Calculated properties

PBE predicts that Y2Sc3InN6 [C2/m] has a volume of 12.8 A^3/atom.

PBEsol gives N₃RuZr₂ [P3̄m1] a volume of 10.9 A^3/atom.

rVV10 predicts that Ge₃S₂Se₂Sn [Pm] (+0.8% biaxial strain in the (001) plane) has a volume of 24.8 A^3/atom.

LDA predicts that Sn2CGe [R3m] (+1.5% biaxial strain in the (0001) plane) has a volume of 21.8 A^3/atom.

PBE+U predicts that La2Mn2SiO7 [P21212] has a volume of 14.8 A^3/atom.

As measured, BaZrO3 (Pm-3m) has a volume of 14.73 Å³/atom (diffraction). PBE gives cubic BZO a volume of 15.1 A^3/atom.

As measured, unstrained Mn3O4 (I41/amd) has a volume of 11.16 Å³/atom (diffraction). PBEsol predicts that trimanganese tetroxide [Fdd2] (-0.8% uniaxial strain along [001]) has a volume of 10.8 A^3/atom.

revPBE gives NiRuSi₄ [R3̄m] a volume of 14.6 A^3/atom.

PBEsol gives Mg₃Y [Fm3̄m] (at 3 GPa) a volume of 22.4 A^3/atom.

MACE-MPA-0 (machine-learned potential) gives GeHgNi₂ [Fm3̄m] a volume of 14.5 A^3/atom.

When GeZrO4 (I41/a) is measured, the volume is 10.41 Å³/atom (diffraction). vdW-DF-cx predicts that GeZrO4 [P-4m2] has a volume of 10.8 A^3/atom.

r2SCAN predicts that W3Mo5N8 [P-3m1] has a volume of 10.1 A^3/atom.

PBEsol gives MoPt₄RuSi₆ [Pm] a volume of 14.4 A^3/atom.

PET-OMat-S+D3(BJ) (machine-learned potential) gives CdTe₂Zn [P3m1] a volume of 31.4 A^3/atom.

rigid-ion Morse (force field) predicts that O₆Si₂Sn [C2] (-1.6% biaxial strain in the (001) plane) (remark: doubtful: it relaxed to a cell whose proportions differ from the given one's by over 8%) has a volume of 14.4 A^3/atom.

Experimentally, unstrained PbTiO3 (P4mm) has a volume of 12.63 Å³/atom (diffraction). PET-OMat-S (machine-learned potential) gives tetragonal perovskite lead titanium oxide (-2.4% biaxial strain in the (100) plane) a volume of 13.6 A^3/atom.